Calculated properties

- PtPd3Ni2Si3 (space group Amm2), uniaxial strain ε = +1% along [001]: PBEsol lattice parameter along the a axis 3.500 Å, length of lattice vector b 10.56 Å, c 6.335 Å, volumetric mass density 10.16 g/cc, nearest-neighbor distance averaged over all atoms 2.359 Å, shortest Pt nearest-neighbour distance 2.378 Å
- KAs (space group P212121), at p = 3 GPa: RPBE average volume per atom 30.4 Å³/atom; vs experiment: KAs (P212121) at ambient pressure: volume 31.13 Å³/atom (293 K, diffraction)
- Pb2ZrTiO6 (space group R3m), ε_biax = +1.6% in the (0001) plane: PBEsol lattice parameter along the a axis 5.798 Å, c 13.99 Å, volumetric mass density 7.940 g/cc, nearest-neighbor distance averaged over all atoms 2.062 Å, shortest O nearest-neighbour distance 1.899 Å, longest O–neighbour distance in the first coordination sphere 2.084 Å
- PtNiGeSi (space group P4mm): r2SCAN+rVV10 computed band gap E_g 0.00 eV
- HfPdSi (space group Pnma), at p = 15 GPa: PBE average volume per atom 15.1 Å³/atom; vs experiment: HfPdSi (Pnma) at ambient pressure: volume 16.05 Å³/atom (diffraction)
- ordered In0.5Al0.5Sb (space group Pmn21): PBEsol volumetric mass density 5.068 g/cc, nearest-neighbor distance averaged over all atoms 2.695 Å, lattice parameter along the a axis 4.465 Å, length of lattice vector b 7.718 Å, c 7.328 Å, mean distance between the Sb site and its first-shell neighbors 2.707 Å
- ordered Mg0.75Zn0.25O (space group P3m1), ε_biax = +3% in the (11-20) plane: PBEsol average volume per atom 12.3 Å³/atom
- Y2HfGeO7 (space group Cm): PBEsol static relative permittivity 10.1
- WMo2AlN4 (space group Cm), ε_biax = +0.75% in the (001) plane: PBE DOS near E_F (about ±0.2 eV) 0.360 states/eV per atom, elastic strain energy 0.938 meV per atom, mean in-plane stress σ_∥ (positive = tensile) 1.627 GPa
- Mo2VReS8 (space group Pmm2), ε_biax = -2.4% in the (010) plane: PBE+D3(BJ) DOS near E_F (about ±0.4 eV) 0.391 states/eV per atom, elastic strain energy 14.31 meV per atom, mean in-plane stress σ_∥ (positive = tensile) -5.777 GPa
- AuBiTeSe (space group R3m): PBEsol computed band gap E_g 0.00 eV
- CaLu2CrO6 (space group R-3): revPBE average volume per atom 13.1 Å³/atom
- In2Ga2SSe3, sheet, +2.4% biaxial strain in its plane: PW91 (remark: doubtful) ionization energy 6.01 eV
- CoRu (space group P3m1): PBE (remark: doubtful) formation energy per atom 0.19 eV atom⁻¹
- TiIrSi2 (space group Pmmm): r²SCAN average volume per atom 13.6 Å³/atom
- Ti9Nb (space group P-6m2), at p = 20 GPa: r²SCAN change in cell volume -12.19 %